Relaxed structures from a DFT study of wurtzite CdS (P63mc) with In on 6.25% of the Cd sites (1.2×10²¹ cm⁻³); periodic array of neutral dopants, at the undoped r2SCAN+rVV10 lattice

They can include metastable forms, forms that only their symmetry keeps from distorting, and reference structures, such as a clean host or a free molecule. Many lattices were held, and may come from another functional.

A doped cell (Cd15InS16), relaxed in r2SCAN on the undoped crystal's lattice:
{"group": "P3m1", "cell": {"a": 8.287, "c": 13.472}, "sites": [["Cd", "1a", 0, 0, 0.2492], ["Cd", "1a", 0, 0, 0.7513], ["Cd", "1c", "2/3", "1/3", 0.0005], ["Cd", "3d", 0.001, 0.5005, 0.753], ["Cd", "3d", 0.0028, 0.5014, 0.2493], ["Cd", "3d", 0.1653, 0.3306, 0.4991], ["Cd", "3d", 0.1665, 0.333, 0.0006], ["In", "1c", "2/3", "1/3", 0.5018], ["S", "1a", 0, 0, 0.0618], ["S", "1a", 0, 0, 0.5626], ["S", "1c", "2/3", "1/3", 0.3128], ["S", "1c", "2/3", "1/3", 0.8117], ["S", "3d", 0.0018, 0.5009, 0.5625], ["S", "3d", 0.1663, 0.3327, 0.8121], ["S", "3d", 0.1664, 0.3328, 0.312], ["S", "3d", 0.5, 0.0001, 0.0619]]}
